1. δ-gallium selenide, 2D sheet, 1-layer: DFT (LDA) VBM depth below vacuum 5.93 eV; vs observed: GaSe (P-6m2): ionisation energy 5.4 eV (ultraviolet photoemission in ultrahigh vacuum)
2. rhombohedral GaAl3O6(11-20) slab (R-3), t_film = 9.7 Å: PBE0@PBE VBM depth below vacuum 9.11 eV
3. monoclinic Hf2SnS3Se3 (Cm), 2D sheet, layer count 2: DFT-PBE (remark: doubtful) VBM depth below vacuum 6.04 eV
4. β-GaAlO3(100) slab, t_film = 5.9 Å: HSE06@PBE VBM depth below vacuum 8.55 eV
5. monoclinic HfZrS2Se2 (Cm), 2D sheet, layer count 2: DFT-r2SCAN (remark: doubtful) VBM depth below vacuum 6.19 eV
6. rocksalt silver chloride(001) slab, t_film = 14.0 Å: HSE06@PBE VBM depth below vacuum 6.68 eV; vs observed: AgCl (Fm-3m): ionisation energy 6 eV (photoemission threshold)
7. orthorhombic Ge2SSe (Pmc21), 2D sheet, layer count 2: HSE06@PBE (remark: doubtful) VBM depth below vacuum 4.89 eV; vs observed: Ge2SSe (alloy, Pnma): ionisation energy 5.6 eV (XPS)
8. monoclinic SnGeSb4Te8 (C2/m), 2D sheet, 1-layer: DFT (LDA) VBM depth below vacuum 4.99 eV
9. trigonal Zn4S3Se(11-20) slab (P3m1), t_film = 5.7 Å: DFT-PBEsol VBM depth below vacuum 6.06 eV
10. elpasolite cesium sodium indium chloride(110) slab, t_film = 7.4 Å: HSE06@PBE VBM depth below vacuum 7.88 eV
11. monoclinic Ga2GeSiO7(010) slab (Cm), t_film = 4.1 Å: DFT (LDA) VBM depth below vacuum 6.51 eV
12. tetradymite-type Sb2SeTe2, 2D sheet, layer count 2: r2SCAN+D4 VBM depth below vacuum 4.80 eV
13. Mg3BrCl5, sheet: DFT-HSE06 VBM depth below vacuum 8.79 eV
14. monoclinic InAlS3 (Cm), 2D sheet, layer count 2: revPBE+D3(BJ) (remark: doubtful) VBM depth below vacuum 6.45 eV
15. trigonal CdHgZnS3(11-20) slab (P3m1), t_film = 8.2 Å: HSE06@PBE VBM depth below vacuum 6.58 eV
16. rhombohedral BiSbSTe2 (R3m), 2D sheet, 1-layer: r2SCAN+D3(BJ) (remark: doubtful) VBM depth below vacuum 6.21 eV
17. tetragonal LiAlO2 (lithium aluminate) (P41212), (001) surface, t_film = 11.0 Å: PBEsol+D3 VBM depth below vacuum 6.39 eV
18. PbCaH4 (Pmn21), (100) surface, 5.4 Å film: DFT-PBEsol VBM depth below vacuum 3.43 eV
19. monoclinic Sb6STe8 (C2/m), 2D sheet, layer count 2: DFT (LDA) VBM depth below vacuum 4.84 eV
20. monoclinic Ge2SiN4(010) slab (P21/m), t_film = 6.1 Å: DFT-PBE VBM depth below vacuum 6.16 eV
21. BP, sheet: DFT-HSE06 VBM depth below vacuum 5.44 eV
22. wurtzite AlN (P63mc), (10-10) surface, 8.1 Å film: DFT-PBEsol VBM depth below vacuum 5.72 eV; vs observed: AlN (P63mc): ionisation energy 9.5 eV (air-exposed epitaxial film, unchanged after sputter and anneal, synchrotron ARUPS)
23. monoclinic Se2SiO6(010) slab (P21/c), t_film = 6.5 Å: DFT-HSE06 VBM depth below vacuum 7.86 eV
24. wurtzite cadmium selenide(11-20) slab (P63mc), t_film = 6.4 Å: revTPSS VBM depth below vacuum 5.88 eV; vs observed: CdSe (P63mc): ionisation energy 6.62 eV (photoemission)
25. orthorhombic KCNS(010) slab (Pbcm), t_film = 13.1 Å: DFT-PBE VBM depth below vacuum 5.95 eV
26. Al3P2As (P3m1), (11-20) surface, 3.9 Å film: DFT-PBEsol VBM depth below vacuum 5.91 eV
27. orthorhombic Cd2SnO4 (cadmium stannate) (Pbam), (010) surface, t_film = 14.9 Å: HSE06@PBE VBM depth below vacuum 7.14 eV
28. orthorhombic Ag2GeO3 (silver metagermanate) (Pmmn), (100) surface, t_film = 7.6 Å: DFT-r2SCAN VBM depth below vacuum 5.43 eV
29. MgI2, sheet: DFT-PBEsol VBM depth below vacuum 6.37 eV
30. ilmenite-type magnesium metastannate(0001) slab (R-3), t_film = 4.7 Å: PBE+D3(BJ) VBM depth below vacuum 5.58 eV
31. monoclinic Ge2BiSb3Te8 (Pm), 2D sheet, 1-layer: rev-vdW-DF2 (remark: doubtful) VBM depth below vacuum 5.32 eV
32. tetradymite-type Bi2Se2Te, 2D sheet, layer count 2: PBE+D3(BJ) VBM depth below vacuum 5.50 eV